We ran PBE0@PBE on a (11-20) slab of GaAlN₂ (space group P3m1) (7.9 Å slab) and found that its calculated smallest direct gap is 4.146 eV.
In the lab, LiTaO3 (R3c) shows a smallest direct gap of 4.9 eV (298 K). We ran WC on ferroelectric lithium tantalate and found that its calculated smallest direct gap is 3.767 eV.
Experimentally, BaS (Fm-3m) has a smallest direct gap of 3.94 eV (NaCl type, single crystal, 2 K, direct gap at X point). When rock-salt BaS (space group Fm-3m) is calculated with GLLB-SC, the calculated smallest direct gap is 4.510 eV.
We ran r2SCAN on a (010) slab of Sn₃HfO₈ (space group Cmmm) (6.9 Å slab) and found that its calculated smallest direct gap is 2.145 eV.
In the lab, ZrO2 (monoclinic, P21/c) shows a smallest direct gap of 5.3 eV (electron energy loss spectroscopy). When rutile-type zirconia is calculated with PBEsol, the calculated smallest direct gap is 3.611 eV.
When bismuth oxyselenide (space group I4/mmm) is calculated with HSE06@PBE, the calculated smallest direct gap is 2.242 eV.
When a free-standing 2D crystal of SnGe₃I₈ (space group R-3m) (thickness of 2 layers) is calculated with PBE0@PBE, the calculated smallest direct gap is 3.426 eV.
Experiment gives bulk GaSb (zincblende, F-43m) a band gap of 0.67 eV (300 K). When a (110) slab of zinc-blende gallium antimonide (6.6 Å slab) is calculated with r2SCAN+D4, the calculated smallest direct gap is 0.736 eV.
When a free-standing 2D crystal of GeSb₂Se₂Te₂ (space group R3m) (1 monolayer) is calculated with r2SCAN, the calculated smallest direct gap is 0.895 eV.
In experiments on PbI2 (P63mc), the band gap is 2.54 eV (nanostructure, 6 nm, 4 K, band-edge exciton photoluminescence peak wavelength). We ran LDA on 4H-lead iodide and found that its calculated smallest direct gap is 2.030 eV.
Experimentally, bulk ZnSe (wurtzite, P63mc) has a band gap of 2.83 eV (300 K). We ran HSE06@PBE on a (10-10) slab of wurtzite zinc selenide (3.4 Å slab) and found that its calculated smallest direct gap is 3.296 eV.
We ran r2SCAN on a (11-20) slab of potassium hexafluoroarsenate (space group R-3) (3.7 Å slab) and found that its calculated smallest direct gap is 6.788 eV.